Calculated properties

PBE+D4 gives trigonal LiHgB₂C₂ [P-3m1] (under 4 GPa pressure) a density of states N(E) averaged over approximately EF ± 0.2 eV of 0.237 states/eV per atom. PET-OMAD-S+D3(BJ) (machine-learned potential) gives trigonal Hf₃S₅Se [P3m1] an incompressibility of 48 GPa. PBE+D3(BJ) gives monoclinic In₄S₃Te₃ [Cm] (-3% (100) biaxial strain, out-of-plane dimension fixed) a strain energy per atom of 17.00 meV per atom and a mean biaxial stress (tension positive) of -3.360 GPa. Experimentally, HgI2 (P42/nmc) has a Poisson's ratio of 0.328 (tetragonal, 293 K, Hill average of single-crystal elastic constants, ultrasonic pulse). rev-vdW-DF2 predicts that alpha-HgI₂ has a c33 of 15.38 GPa, a c44 of 6.68 GPa and a VRH Poisson's ratio of 0.326. DFT (PBEsol) predicts that In2Al2SbAs3 [R3m] (remark: doubtful: the gap is so narrow that the bands may be crossed or inverted) has a calculated E_gap of 0.13 eV. DFT (r2SCAN) predicts that Ga2Al3Sb5 [Imm2] (-1.5% biaxial strain in the (100) plane) has a V/N of 28.7 Å³/atom. Experimentally, SrO (Fm-3m) has a volume of 17.01 Å³/atom (diffraction). DFT (PBEsol) gives B1 SrO a V/N of 16.9 Å³/atom. DFT (PBEsol) gives monoclinic Cs₂PNO₆ [Pm] a V/N of 22.4 Å³/atom. MACE-MPA-0 (machine-learned potential) gives hexagonal NbCrSe₂ [P-6m2] (+2% (10-10) biaxial strain, out-of-plane dimension fixed) (remark: not the ground state) a strain energy per atom of 12.30 meV per atom and a mean biaxial stress (tension positive) of 4.193 GPa. MACE-MPA-0 (machine-learned potential) gives cubic KEuHfWO₆ [F-43m] (under 6 GPa pressure) a V/N of 13.2 Å³/atom. DFT (PBE) predicts that orthorhombic LaPb₂NbO₆ [Pmm2] has an E_f of -2.20 eV atom⁻¹. PBE+D3(BJ) predicts that orthorhombic MgAg₂ [Cmcm] (under 4 GPa pressure) has a density of states N(E) averaged over approximately EF ± 0.2 eV of 0.312 states/eV per atom. DFT (LDA) gives cubic Rb₃CsCl₃I [Pm-3m] a hole effective mass mh* harmonically averaged over directions of 1.053 m0. When unstrained AgCl (Fm-3m) is measured, the electronic permittivity is 4 and the refractive index is 2 (infrared). DFT (PBE) gives cubic AgCl [Fm-3m] (lattice fixed to that of AgBr) a mean clamped-ion dielectric constant of 4.593, a n∞ (orientational average) of 2.143 and a ne − no of 0.000. DFT (r2SCAN) predicts that monoclinic InAlN₂ [Cm] (+1.2% isotropic strain within the (100) plane) has a V/N of 13.0 Å³/atom. DFT (r2SCAN) gives rhombohedral CdZnSn₂O₆ [R3] (uniaxial [11-20] strain of -1%) a strain energy per atom of 0.743 meV per atom and a uniaxial tensile stress (negative in compression) of -1.842 GPa. DFT (PBEsol) gives MnSe2 [Pa-3] (+2% biaxial strain in the (001) plane) (remark: not the ground state) a crystallographic density Dx of 7.029 g/cm3, an average nearest-neighbour interatomic distance of 2.404 Å, a shortest Se–neighbor distance in the first coordination shell of 2.404 Å, a maximum distance from Se to its first-shell neighbors of 2.594 Å and an εzz (z normal to the (001) plane) of -0.627 %. In experiments on SiC (phase not stated), the shear modulus is 190 GPa (ceramic, approximate value) and the Young's modulus is 430 GPa. SevenNet-l3i5 (machine-learned potential) gives trigonal SiC [P3m1] a polycrystalline shear modulus in the Voigt-Reuss-Hill approximation of 46.03 GPa, an E_Hill of 126.7 GPa, a c11 of 362.1 GPa, a c12 of 224.3 GPa, a c13 of 58.25 GPa and a c33 of 237.2 GPa. optB88-vdW predicts that monoclinic ZrI₄ [P2/c] has a V/N of 41.9 Å³/atom. DFT (PBE) gives tetragonal Li₂SbNbO₆ [P4/m] (remark: doubtful) a hole effective mass mh* harmonically averaged over directions of 1.631 m0. DFT (PBEsol) predicts that tetragonal Cd₅S₂Se₂Te [I-4m2] has a lattice parameter along the a axis of 4.302 Å, a c of 30.03 Å, a crystallographic density Dx of 5.448 g/cm3, an average nearest-neighbour interatomic distance of 2.603 Å, a shortest Se–neighbor distance in the first coordination shell of 2.633 Å and a maximum distance from Se to its first-shell neighbors of 2.635 Å. DFT (PBEsol) gives a sheet of Hf3S2Se2Te2 (-1% biaxial strain in its plane) an average nearest-neighbour interatomic distance of 2.606 Å, a vertical height h between the lowest and highest atoms of 3.901 Å, a shortest Te–neighbor distance in the first coordination shell of 2.860 Å and a maximum distance from Te to its first-shell neighbors of 2.883 Å. PBE+U predicts that Sr2CoGaO5 [Fmmm] has a calculated Eg sampled on the k-grid (possibly larger than the full-zone gap, set to 0 when less than 0.1 eV) of 0.93 eV. AM05 gives orthorhombic Sc₃AlN₄ [Pmmm] (+1.5% isotropic strain within the (100) plane) a V/N of 10.8 Å³/atom.